Compound, Symmetry, System, Theory, Remark, Result, expt.
orthorhombic MnFeP, "Pnma, orthorhombic", -, GGA-PBE, -, crystallographic density Dx 6.98 g/cm3; energy relative to competing phases -27 meV per atom; cohesive energy (E_coh) 4.66 eV per atom; density of states at the Fermi level 0.87 per eV per atom, -
Lu4N2S3, Pnnm, -, HSE, -, theoretical bandgap energy 2.12 eV, -
Lu(OH)3, "Cc, monoclinic", -, HSE, -, theoretical bandgap energy 6.51 eV, -
Pd6CuPb, P4/mmm, -, r²SCAN, -, crystallographic density Dx 12.17 g/cm3; energy relative to competing phases 42 meV per atom; cohesive energy (E_coh) 4.06 eV per atom; density of states at the Fermi level 0.89 per eV per atom, -
O3-NaCrO2, -, "double counting: following, kelvin: 600", "PBEsol+DMFT at 600 K, paramagnetic", -, charge gap of the paramagnetic DMFT solution 2.8 eV; largest screened local moment along one axis from paramagnetic DMFT 2.9 Bohr magnetons; largest unscreened (instantaneous) local moment along one axis within DMFT 3.06 Bohr magnetons, -
Cr2O3, "C2/m, monoclinic", -, r2SCAN+U, -, total magnetic moment per atom 0.00 μB/atom, -
RbMnO2, "Cmcm, orthorhombic", -, "a learned potential, harmonic, on a structure that the potential relaxed and DFT didn't", -, "wavenumber of the lowest-lying q = 0 optical phonon computed with an ML potential (negative for an unstable mode) 72 cm^-1; ω_max(Γ) (MLIP, no LO-TO splitting) 652 cm^-1; minimum phonon frequency over cell-doubling q-points with a machine-learned interatomic potential (negative values denote imaginary frequencies) 36 cm^-1; largest imaginary phonon frequency from a machine-learning potential (given as negative, 0 if none) 0 cm^-1; upper limit of the phonon spectrum predicted by an ML potential 723 cm^-1; mean phonon frequency ⟨ω⟩ (MLIP) 295 cm^-1", -
Sr3CoN3, "P6_3/m, hexagonal", -, GGA-PBEsol, the magnetic order is undecided, total magnetic moment per atom 0.19 μB/atom, -
PtTaS2, P63/mmc, -, r²SCAN, -, volume per atom 17.4 Å³/atom, -
layered LiCrO2, -, -, r²SCAN, -, total magnetic moment per atom 0.00 μB/atom, -
LaGdI6, "R3, rhombohedral", -, r2SCAN+rVV10, -, volume per atom 45.1 Å³/atom, -
Li3NbSe4, P-43m, -, r²SCAN, -, E_form -1.17 eV per atom, -
RbTlI2, "I4_1/amd, tetragonal", -, r²SCAN, -, volume per atom 47.1 Å³/atom, -
Tl2SnF6, P-3m1, -, r2SCAN+rVV10, -, E_form -2.49 eV per atom, -
ErBi, Fm-3m, -, GGA-PBEsol, -, PBEsol band gap excluding f states (at the Hubbard-I valence) 0.0 eV, -
Li2MoO4, Pmn21, no spin, r²SCAN, -, K0 32 GPa, -
Mg3Nb6O11, P-3m1, -, r²SCAN, -, total magnetic moment per atom 0.00 μB/atom, -
Rb2SiAs2, Ibam, -, HSEsol, -, E_form -0.52 eV per atom, -
CaClF, "Pnma, orthorhombic", -, GGA-PBE, -, E_form -3.15 eV per atom, -
Mn2Rh4PtAlB2, "P2/m, monoclinic", -, r²SCAN, -, maximum atomic magnetic moment μ_max 4.16 Bohr magnetons; saturation magnetization 0.00 T; absolute spin polarisation at the Fermi level 0.0 %; FM stabilisation energy against the most favourable competing order -31 meV per magnetic atom, -
Na3CoO4, P-1, -, r²SCAN, -, maximum atomic magnetic moment μ_max 1.30 Bohr magnetons, -
VSi, I41/amd, -, GGA-PBE, -, E_form -0.39 eV per atom, -
tetragonal BiOI, "P4/nmm, tetragonal", -, HSE06+D3, -, volume per atom 23.2 Å³/atom, "volume = 24.34 Å³/atom (295 K, diffraction)"
Lu3AlO6, "Cmc2_1, orthorhombic", -, r²SCAN, -, E_form -3.71 eV per atom, -
Ca2Pt3O8, "R-3m, rhombohedral", -, GGA-PBE, -, crystallographic density Dx 7.46 g/cm3; energy relative to competing phases -59 meV per atom; cohesive energy (E_coh) 4.88 eV per atom, -
Ag2NiO4, "Imma, orthorhombic", -, r²SCAN, -, volume per atom 11.8 Å³/atom, -
infinite-layer NdNiO2, -, -, r2SCAN+U, 4f moments left out, total magnetic moment per atom 0.00 μB/atom, -
KMnO2, "C2/m, monoclinic", "double counting: following, kelvin: 1200", "PBEsol+DMFT at 1200 K, paramagnetic", -, charge gap of the paramagnetic DMFT solution 2.6 eV; largest screened local moment along one axis from paramagnetic DMFT 3.9 Bohr magnetons; largest unscreened (instantaneous) local moment along one axis within DMFT 4.00 Bohr magnetons, -
Pb2OF2, "P4_2/nmc, tetragonal", -, r2SCAN+rVV10, -, total magnetic moment per atom 0.00 μB/atom, -
Ba4P2O, "I4/mmm, tetragonal", -, HSE, -, theoretical minimum direct energy gap 1.28 eV, -
NaMnN2, I-42d, -, r²SCAN, -, maximum atomic magnetic moment μ_max 1.48 Bohr magnetons; saturation magnetization 0.00 T; absolute spin polarisation at the Fermi level 0.0 %; FM stabilisation energy against the most favourable competing order -24 meV per magnetic atom, -
CsNa3Th2F12, "P-3, trigonal", -, r²SCAN, -, E_form -3.84 eV per atom, -